Computed values

Al4HfZrC5 (R3m), -1% biaxial strain in the (11-20) plane by SevenNet-l3i5 (machine-learned potential) -> volume 11.9 Å³/atom
GaP$_{4}$Sb$_{3}$ (Cm, monoclinic) by PBEsol -> B$_{0}$ 38 GPa
InN$_{4}$ScY$_{2}$ (R3m, rhombohedral) by PET-OMat-S (machine-learned potential) -> E$_{form}$ -1.29 eV atom⁻¹
HfO$_{4}$Zr (P2$_{1}$2$_{1}$2, orthorhombic) by r2SCAN -> CBM effective mass 1.51 mₑ
CdCoO$_{2}$ (Pbam, orthorhombic) by PBE+U -> E$_{form}$ -1.10 eV atom⁻¹
MnCl2, sheet by PET-OMat-S (machine-learned potential) (remark: not the ground state) -> E$_{form}$ -1.29 eV atom⁻¹
C$_{2}$HgPbTi$_{4}$ (P$\bar{6}$m2, hexagonal), -0.5% biaxial strain in the (11-20) plane by r²SCAN+rVV10 -> density of states N(E) averaged over approximately E$_{F}$ ± 0.2 eV 0.350 states/eV per atom
Ga$_{3}$InO$_{6}$ (Cm, monoclinic), +0.5% biaxial strain in the (010) plane by PBEsol -> longest Ga–neighbour distance in the first coordination sphere 2.166 Å, strain perpendicular to the (010) plane -0.189 %
CaHf$_{2}$O$_{6}$Pb (P4mm, tetragonal) by MACE-MPA-0 (machine-learned potential) -> volume 14.3 Å³/atom
SrZrO3 (Imma), -1.6% biaxial strain in the (001) plane by PET-OMat-S+D3(BJ) (machine-learned potential) -> volume 13.6 Å³/atom; vs lab value: unstrained SrZrO3 (Pnma): volume 13.79 Å³/atom (diffraction)
Cd$_{2}$ClSb (R3m, rhombohedral) by r2SCAN -> density of states N(E) averaged over approximately E$_{F}$ ± 0.2 eV 0.172 states/eV per atom, average Fermi velocity 3.793 10⁵ m/s
WMoSe3Te (P3m1) by r²SCAN+rVV10 (remark: doubtful: it includes the strain energy of another functional's geometry) -> E$_{form}$ -0.53 eV atom⁻¹
In3P2As (P3m1), +1.5% biaxial strain in the (0001) plane by PBE -> volume 28.3 Å³/atom
Co2Ni3Si10 (I4/mmm) by MACE-MPA-0 (machine-learned potential) (remark: without LO-TO splitting) -> highest-frequency Γ mode without LO–TO splitting 360 cm-1
klockmannite cupric selenide (P6$_{3}$/mmc, hexagonal), at 2.5 GPa by r²SCAN+rVV10 -> density of states N(E) averaged over approximately E$_{F}$ ± 0.4 eV 0.305 states/eV per atom
CdSe$_{2}$Zn (P3m1, trigonal) by r2SCAN -> elastic modulus C$_{33}$ 108.7 GPa, elastic modulus C$_{44}$ 17.22 GPa, ν$_{VRH}$ 0.340, aggregate compressional wave velocity V$_{P}$ 3.921 km/s, transverse wave speed c$_{T}$ in a polycrystalline solid 1.933 km/s, Θ$_{D}$ (elastic) 219.2 K
BaO$_{4}$PbTi (I4mm, tetragonal) by HSEsol -> theoretical min. direct gap 3.402 eV
Cs$_{2}$F$_{12}$LiNi$_{3}$ (C2/m, monoclinic) by PBE+U -> magnetization M 0.06 μ_B/atom
cubic perovskite BaMoO$_{3}$ by CHGNet 0.3.0 (machine-learned potential) -> G$_{Hill}$ 21.38 GPa, Hill Young's modulus E$_{H}$ 60.44 GPa, elastic modulus C$_{11}$ 132.2 GPa, elastic modulus C$_{12}$ 108.5 GPa, elastic modulus C$_{44}$ 31.73 GPa, ν$_{VRH}$ 0.413; vs lab value: shear modulus 94 GPa (cubic perovskite)
As$_{3}$Cd$_{2}$K$_{5}$ (I4/mmm, tetragonal) by r2SCAN -> crystal density 3.558 g/cm3, mean NN distance 3.171 Å, a-axis length 5.016 Å, unit cell dimension c 23.93 Å, mean first-shell distance ⟨R⟩ for the K site 3.488 Å
TaVN2 (P-6) by PET-OMAD-S (machine-learned potential) -> elastic modulus C$_{44}$ 174.0 GPa, ν$_{VRH}$ 0.259, aggregate compressional wave velocity V$_{P}$ 6.841 km/s, transverse wave speed c$_{T}$ in a polycrystalline solid 3.902 km/s, Θ$_{D}$ (elastic) 596.5 K
ZrSnSe4 (P-3m1) by PBE+D3(BJ) -> crystal density 5.818 g/cm3, mean NN distance 2.705 Å, a-axis length 3.785 Å, unit cell dimension c 12.09 Å, mean Zr-site bond distance (CN = 6) 2.696 Å
Al$_{2}$As$_{3}$Ga (P3m1, trigonal), -0.8% uniaxial strain along [1-100] by PBEsol (remark: doubtful) -> static k value 12.9
GaIn$_{3}$N$_{4}$ (P3m1, trigonal), +1.5% biaxial strain in the (0001) plane by PBEsol -> strain perpendicular to the (0001) plane -1.050 %